DFT results

formula; space group; case; experimental value; method; remark; result
Ti₂AlN₃; C2/m; -; -; PET-OMat-S (machine-learned potential); -; "shear modulus (Hill average) 170.4 GPa; Young's modulus (Hill average) 420.0 GPa; Poisson's ratio (Hill average) 0.232; longitudinal speed of sound in a polycrystal 9.991 km/s; transverse speed of sound in a polycrystal 5.899 km/s; elastic Debye temperature 924.9 K"
trigonal Mg₃Bi₂; -; -; shear modulus = 13.4 GPa (resonant ultrasound spectroscopy), Young's modulus = 36 GPa (by resonant ultrasound spectroscopy); DFT-PBEsol; doubtful; "shear modulus (Hill average) 15.93 GPa; Young's modulus (Hill average) 42.23 GPa; elastic constant C11 64.25 GPa; elastic constant C12 35.51 GPa; elastic constant C13 22.51 GPa; elastic constant C33 73.03 GPa"
Fe₂MnNi; P2/m; -; -; MACE-MPA-0 (machine-learned potential); not the ground state; "shear modulus (Hill average) 73.41 GPa; Young's modulus (Hill average) 185.2 GPa; Poisson's ratio (Hill average) 0.261; longitudinal speed of sound in a polycrystal 5.271 km/s; transverse speed of sound in a polycrystal 2.996 km/s; elastic Debye temperature 440.1 K"
WMo₂N₃; C2/m; -; -; PET-MAD-S 1.6 (machine-learned potential); -; "shear modulus (Hill average) 174.7 GPa; Young's modulus (Hill average) 441.6 GPa; Poisson's ratio (Hill average) 0.264; longitudinal speed of sound in a polycrystal 6.855 km/s; transverse speed of sound in a polycrystal 3.883 km/s; elastic Debye temperature 597.2 K"
Fe₂CoPd; I4/mmm; -; -; PET-OMat-S (machine-learned potential); -; "shear modulus (Hill average) 48.68 GPa; Young's modulus (Hill average) 131.1 GPa; Poisson's ratio (Hill average) 0.346; longitudinal speed of sound in a polycrystal 4.778 km/s; transverse speed of sound in a polycrystal 2.318 km/s; elastic Debye temperature 332.4 K"
GaP; F4̄3m; on the lattice of InP; unstrained GaP (zincblende, F-43m): shear modulus = 58 GPa (isotropic polycrystal average), Young's modulus = 142.9 GPa (isotropic polycrystal average), Poisson's ratio = 0.307; MACE-MPA-0 (machine-learned potential); -; "shear modulus (Hill average) 27.47 GPa; Young's modulus (Hill average) 53.02 GPa; elastic constant C11 47.91 GPa; elastic constant C12 0.81 GPa; elastic constant C44 30.45 GPa; Poisson's ratio (Hill average) -0.035"
La2GeBr2; R-3m; -; -; MACE-MPA-0+D3(BJ) (machine-learned potential); -; "shear modulus (Hill average) 9.26 GPa; Young's modulus (Hill average) 24.12 GPa; elastic constant C11 53.65 GPa; elastic constant C12 20.88 GPa; elastic constant C13 6.88 GPa; elastic constant C33 25.20 GPa"
AuCu2In3; P-3m1; -; -; PET-OMat-S (machine-learned potential); -; "shear modulus (Hill average) 10.29 GPa; Young's modulus (Hill average) 29.31 GPa; elastic constant C11 70.65 GPa; elastic constant C12 65.64 GPa; elastic constant C13 49.66 GPa; elastic constant C33 117.4 GPa"
MgZnGe₂O₆; R3; -; -; rigid-ion Morse (force field); -; "shear modulus (Hill average) 89.70 GPa; Young's modulus (Hill average) 232.4 GPa; elastic constant C11 383.4 GPa; elastic constant C12 147.9 GPa; elastic constant C13 88.82 GPa; elastic constant C33 309.1 GPa"
InGa₃Sb₃As; Cm; -; -; DFT (LDA); -; "shear modulus (Hill average) 31.62 GPa; Young's modulus (Hill average) 79.83 GPa; Poisson's ratio (Hill average) 0.262; Vickers hardness (empirical estimate) 4.775 GPa; longitudinal speed of sound in a polycrystal 4.141 km/s; transverse speed of sound in a polycrystal 2.350 km/s"
Ga₄SnO₈; C2/m; -; -; GFN1-xTB (tight binding); -; "shear modulus (Hill average) 41.23 GPa; Young's modulus (Hill average) 109.7 GPa; Poisson's ratio (Hill average) 0.331; longitudinal speed of sound in a polycrystal 5.288 km/s; transverse speed of sound in a polycrystal 2.661 km/s; elastic Debye temperature 393.2 K"
LiI; Fm-3m; -; shear modulus = 10.89 GPa (rock salt, single crystal, 295 K, Hill average of single-crystal constants, ultrasonic pulse), Young's modulus = 27.45 GPa (NaCl structure, polycrystal, 298 K, Voigt-Reuss-Hill average of single-crystal constants, from single-crystal elastic constants), C11 = 28.5 GPa (NaCl type, 298 K, adiabatic), C12 = 14.21 GPa (NaCl structure, single crystal, 298 K, adiabatic, ultrasonic), C44 = 13.5 GPa (rock salt, single crystal); SCAN; -; "shear modulus (Hill average) 14.34 GPa; Young's modulus (Hill average) 35.43 GPa; elastic constant C11 38.81 GPa; elastic constant C12 14.08 GPa; elastic constant C44 15.82 GPa"
Sc2InGaO6; R3; -; -; MACE-MPA-0 (machine-learned potential); -; "shear modulus (Hill average) 72.60 GPa; Young's modulus (Hill average) 190.1 GPa; elastic constant C11 281.7 GPa; elastic constant C12 138.5 GPa; elastic constant C13 104.0 GPa; elastic constant C33 249.8 GPa"
Bi₂RuFeO₆; R3; -; -; SevenNet-l3i5 (machine-learned potential); -; "shear modulus (Hill average) 37.42 GPa; Young's modulus (Hill average) 100.3 GPa; elastic constant C11 193.0 GPa; elastic constant C12 120.2 GPa; elastic constant C13 76.74 GPa; elastic constant C33 100.8 GPa"
MgGa₅P₄; R3m; -; -; SevenNet-0 (machine-learned potential); -; "shear modulus (Hill average) 10.72 GPa; Young's modulus (Hill average) 30.22 GPa; elastic constant C11 85.14 GPa; elastic constant C12 39.27 GPa; elastic constant C13 37.48 GPa; elastic constant C33 104.3 GPa"
Al₃PAs₂; Cm; -; -; GFN1-xTB (tight binding); -; "shear modulus (Hill average) 31.72 GPa; Young's modulus (Hill average) 82.46 GPa; highest zone-centre vibration of the computed cell 404.6 cm⁻¹; energy relative to the Imm2 order 0.640 meV/atom; Poisson's ratio (Hill average) 0.300; Vickers hardness (empirical estimate) 4.790 GPa"